First-principles data

| crystal | space group | functional | remark | result | experiment |
|---|---|---|---|---|---|
| Ca4Al2Si2O11 | No. 5 | HSE | - | calculated least direct gap 6.62 eV | - |
| PbFCl-type lanthanum fluorosulfide | - | HSE | - | calculated least direct gap 2.39 eV | band gap 2.71 eV (powder, diffuse reflectance) |
| Zn3Se2S | No. 9 | HSE | - | calculated least direct gap 2.74 eV | - |
| SrGaGeH | No. 156 | HSE | - | calculated least direct gap 1.38 eV | - |
| ZnGa2GeN4 | Pmn21 | HSE | - | calculated least direct gap 3.23 eV; calculated band gap with spin-orbit coupling 3.22 eV | ZnGa2GeN4 (alloy, P63mc): band gap 3.02 eV |
| Pd(IO3)2 (palladium iodate) | No. 61 | HSE | - | calculated least direct gap 3.02 eV | - |
| 2H-copper gallium oxide | No. 194 | r²SCAN | - | calculated least direct gap 2.19 eV | CuGaO2 (Pna21): band gap 1.47 eV (powder, diffuse reflectance absorption edge) |
| fergusonite yttrium tantalate | No. 15 | HSE | - | calculated least direct gap 5.92 eV; calculated band gap with spin-orbit coupling 5.74 eV; density 7.56 g/cm³; energy above competing phases 6 meV/atom | band gap 5.0 eV (transmittance); YTaO4 (phase not stated): density 7.5 g/cm³ (Nb-activated phosphor) |
| ordered Hg0.2Zn0.8S | No. 82 | HSE | - | calculated least direct gap 2.62 eV | - |
| HgSb4Te7 | No. 164 | HSE | - | calculated least direct gap 0.40 eV; calculated band gap with spin-orbit coupling 0.00 eV | - |
| Rb2Ca2O3 | No. 14 | HSE | - | calculated least direct gap 3.92 eV; calculated band gap with spin-orbit coupling 3.85 eV; density 3.41 g/cm³; energy above competing phases 45 meV/atom | - |
| BaSn2P2 | No. 166 | HSE | - | calculated least direct gap 0.22 eV; calculated band gap with spin-orbit coupling 0.18 eV | - |
| Pb3(PO4)2 | C2/c | HSE | - | calculated least direct gap 4.64 eV | - |
| orthorhombic silver aluminate | - | HSE | - | calculated least direct gap 2.66 eV | - |
| KPbP | No. 186 | HSE | - | calculated least direct gap 1.03 eV; calculated band gap with spin-orbit coupling 0.85 eV | - |
| Rb2Sn2O3 | No. 166 | HSE | - | calculated least direct gap 1.74 eV | - |
| Cd3O2(SO4) | P-1 | HSE | - | calculated least direct gap 3.29 eV | - |
| SrNb2O4 | No. 57 | HSE | - | calculated least direct gap 2.26 eV | - |
| YCuO3 | No. 62 | r²SCAN | - | calculated least direct gap 0.57 eV; calculated band gap with spin-orbit coupling 0.47 eV | - |
| HoBiSe3 | No. 160 | HSE | 4f levels left out | calculated least direct gap 1.58 eV | - |
| Cu2MgP2S6 | No. 146 | HSE06+D3 | - | calculated least direct gap 3.76 eV; density 3.29 g/cm³; energy above competing phases 11 meV/atom | - |
| GeS2 (germanium disulfide) | No. 122 | HSE | - | calculated least direct gap 3.83 eV; calculated band gap with spin-orbit coupling 3.69 eV | GeS2 (phase not stated): band gap 3.4 eV |
| CaWN3 | C2/m | r²SCAN | - | calculated least direct gap 0.92 eV | - |
| Cs2MnF6 | Fm-3m | r²SCAN+U | - | calculated least direct gap 4.14 eV; calculated band gap with spin-orbit coupling 3.95 eV | - |